crystal; symmetry; case; measured; theory; remark; result
Mg2S7Zn5; R3m; neutral sulfur-site vacancy (V_S) (site 3 of 7), 42-atom cell; -; HSE06 hybrid DFT; -; "computed widest band gap in the vicinity of the Fermi level 2.589 eV; computed gap between the highest occupied and lowest unoccupied levels 2.589 eV"
AsBr6Fr2Na; Fm-3m; neutral sodium-site vacancy (V_Na), 40-atom cell; -; DFT-LDA; -; "computed widest band gap in the vicinity of the Fermi level 2.145 eV; computed gap between the highest occupied and lowest unoccupied levels 0.000 eV"
Ba3Hf2MnO9; P-3m1; neutral copper in an interstitial position (Cu_i), 30-atom cell; -; AM05; doubtful: the moment doesn't fit the electron count, so bands are partly filled on this k-mesh; "computed widest band gap in the vicinity of the Fermi level 0.614 eV; computed gap between the highest occupied and lowest unoccupied levels 0.000 eV"
tetragonal perovskite lead titanium oxide; -; substitutional phosphorus impurity at the lead site (P_Pb), 1 in 8; -; HSE06 hybrid DFT; -; "computed widest band gap in the vicinity of the Fermi level 2.506 eV; computed gap between the highest occupied and lowest unoccupied levels 0.348 eV; M_tot per cell 1 μB; max. atomic spin moment m_s 0.225 μB"
AgScTe2; P-3m1; -; -; HSE06 hybrid DFT; -; "computed widest band gap in the vicinity of the Fermi level 0.907 eV; computed gap between the highest occupied and lowest unoccupied levels 0.907 eV"
gallium(III) nitride; -; substitutional bismuth impurity at the gallium site (Bi_Ga), 1 in 18; undoped GaN (wurtzite, P63mc): band gap = 3.44 eV (300 K); DD-RSH-CAM; -; "computed widest band gap in the vicinity of the Fermi level 2.107 eV; computed gap between the highest occupied and lowest unoccupied levels 2.107 eV"
barium molybdate(VI); C2/c; substitutional arsenic impurity at the molybdenum site (As_Mo), 1 in 4; undoped BaMoO4 (scheelite, I41/a): optical gap = 4.47 eV (powder, ball-milled 30 min at 850 rpm, crystallite size 27 nm, UV-Vis absorption); HSE06 hybrid DFT; -; "computed widest band gap in the vicinity of the Fermi level 4.349 eV; computed gap between the highest occupied and lowest unoccupied levels 0.770 eV; M_tot per cell 1 μB; max. atomic spin moment m_s 0.221 μB"
bismuth oxyselenide; I4/mmm; -; -; mTASK; -; "computed widest band gap in the vicinity of the Fermi level 1.462 eV; computed gap between the highest occupied and lowest unoccupied levels 1.462 eV"
Ga6P4SbAs; C222; neutral P-on-Ga antisite (next to 4 P), 48-atom cell; -; M06-SX; -; "computed widest band gap in the vicinity of the Fermi level 0.825 eV; computed gap between the highest occupied and lowest unoccupied levels 0.825 eV"
monoclinic barium bismuth oxide; C2/m; -; -; PBEsol0; -; "computed widest band gap in the vicinity of the Fermi level 1.659 eV; computed gap between the highest occupied and lowest unoccupied levels 1.659 eV"
HfTiSnS6; Cm; neutral F interstitial, 27-atom cell; -; HSE06+D3(BJ); doubtful: the run may have ended in a false, metastable or unconverged electronic or spin state; "computed widest band gap in the vicinity of the Fermi level 1.125 eV; computed gap between the highest occupied and lowest unoccupied levels 0.000 eV"
copper(I) tetracyanoborate; P-43m; substitutional selenium impurity at the nitrogen site (Se_N), 25% Se; -; HSE06 hybrid DFT; doubtful: the cells may differ in a second way, such as a distortion that only some of them made, so their differences needn't come from the stated change; "computed widest band gap in the vicinity of the Fermi level 2.634 eV; computed gap between the highest occupied and lowest unoccupied levels 0.000 eV"
FeAsO4; P-1; neutral O vacancy (site 2 of 4), 36-atom cell; -; DD-r²SCANH; -; "computed widest band gap in the vicinity of the Fermi level 3.394 eV; computed gap between the highest occupied and lowest unoccupied levels 3.394 eV; M_tot per cell 0.000 μB; max. atomic spin moment m_s 4.133 μB"
Cs2PdSb2; C2/c; substitutional iridium impurity at the palladium site (Ir_Pd), 1 in 6; -; HSE06 hybrid DFT; -; "computed widest band gap in the vicinity of the Fermi level 1.039 eV; computed gap between the highest occupied and lowest unoccupied levels 1.039 eV; M_tot per cell 1 μB; max. atomic spin moment m_s 0.695 μB"
SiTe3Y; -; neutral antisite silicon on the tellurium sublattice (Si_Te) in a sheet, 40-atom cell; -; DFT (PBEsol); -; "computed widest band gap in the vicinity of the Fermi level 0.406 eV; computed gap between the highest occupied and lowest unoccupied levels 0.406 eV"
In8S3Se4Te; Pm; -; -; HSEsol; -; "computed widest band gap in the vicinity of the Fermi level 1.220 eV; computed gap between the highest occupied and lowest unoccupied levels 1.220 eV"
Cd3Hg2S8Zn3; P3m1; neutral sulfur-site vacancy (V_S) (site 3 of 8), 48-atom cell; -; r2SCAN meta-GGA; -; "computed widest band gap in the vicinity of the Fermi level 1.043 eV; computed gap between the highest occupied and lowest unoccupied levels 1.043 eV"
CdGaNO; Pca21; substitutional indium impurity at the gallium site (In_Ga), 1 in 8; -; MN12-SX; -; "computed widest band gap in the vicinity of the Fermi level 1.414 eV; computed gap between the highest occupied and lowest unoccupied levels 1.414 eV"
Ca2LaNbO6; R3; substitutional hafnium impurity at the niobium site (Hf_Nb), 1 in 4; -; rev-vdW-DF2; -; "computed widest band gap in the vicinity of the Fermi level 3.725 eV; computed gap between the highest occupied and lowest unoccupied levels 0.000 eV"
CaPdF5; C2/c; O substituting for F (site 1 of 3), 5% O; -; HSE06 hybrid DFT; -; "computed widest band gap in the vicinity of the Fermi level 2.321 eV; computed gap between the highest occupied and lowest unoccupied levels 2.321 eV"
Ba2CuTeO6; I4/mmm; Se substituting for Te, 1 in 4; -; r²SCANh; -; "computed widest band gap in the vicinity of the Fermi level 1.313 eV; computed gap between the highest occupied and lowest unoccupied levels 1.313 eV; M_tot per cell 4 μB; max. atomic spin moment m_s 0.759 μB"
CoI12Y7; R-3; -; -; r²SCANh; -; "computed widest band gap in the vicinity of the Fermi level 1.494 eV; computed gap between the highest occupied and lowest unoccupied levels 0.887 eV"
Cs2S4Sn2Sr; C2/m; substitutional indium impurity at the tin site (In_Sn), 1 in 6; -; DFT-LDA; -; "computed widest band gap in the vicinity of the Fermi level 0.554 eV; computed gap between the highest occupied and lowest unoccupied levels 0.000 eV"
Mg2Se4TeZn3; R3m; neutral antisite tellurium on the selenium sublattice (Te_Se) (site 4 of 4), 40-atom cell; -; PBEsol+D3(BJ); -; "computed widest band gap in the vicinity of the Fermi level 0.571 eV; computed gap between the highest occupied and lowest unoccupied levels 0.571 eV"
Ba4O6Pt; R-3c; substitutional iron impurity at the platinum site (Fe_Pt), 1 in 4; -; DD-r²SCANH; doubtful: the run may have ended in a false, metastable or unconverged electronic or spin state; "computed widest band gap in the vicinity of the Fermi level 2.981 eV; computed gap between the highest occupied and lowest unoccupied levels 0.000 eV"
hafnium trisulphide; P21/m; substitutional ruthenium impurity at the sulfur site (Ru_S) (site 2 of 3), 8.33% Ru; undoped HfS3 (monoclinic P2_1/m, P21/m): band gap = 2.45 eV (single crystal, UV-VIS absorption); r²SCAN+rVV10; -; "computed widest band gap in the vicinity of the Fermi level 0.528 eV; computed gap between the highest occupied and lowest unoccupied levels 0.528 eV"
CaMg3C4O12; R32; -; -; DFT (PBEsol); -; "computed widest band gap in the vicinity of the Fermi level 4.896 eV; computed gap between the highest occupied and lowest unoccupied levels 4.896 eV"
Cs4SrSn3Se9; R3; -; -; DSH; -; "computed widest band gap in the vicinity of the Fermi level 3.483 eV; computed gap between the highest occupied and lowest unoccupied levels 3.483 eV"
AgZn2AlS4; I-42m; -; -; r²SCAN-L; -; "computed widest band gap in the vicinity of the Fermi level 2.167 eV; computed gap between the highest occupied and lowest unoccupied levels 2.167 eV"
AlIn3O6; P-6m2; neutral oxygen-site vacancy (V_O) (next to 3 Al), 30-atom cell; -; r²SCAN+D3(BJ)-ATM; -; "computed widest band gap in the vicinity of the Fermi level 1.569 eV; computed gap between the highest occupied and lowest unoccupied levels 0.000 eV"
GeO10Si4; F222; -; -; DFT (PBEsol); doubtful: it relaxed to a cell whose proportions differ from the given one's by over 8%; "computed widest band gap in the vicinity of the Fermi level 4.938 eV; computed gap between the highest occupied and lowest unoccupied levels 4.938 eV"
K2PbSe4Zr; P2/m; -; -; revM06; -; "computed widest band gap in the vicinity of the Fermi level 2.595 eV; computed gap between the highest occupied and lowest unoccupied levels 2.595 eV"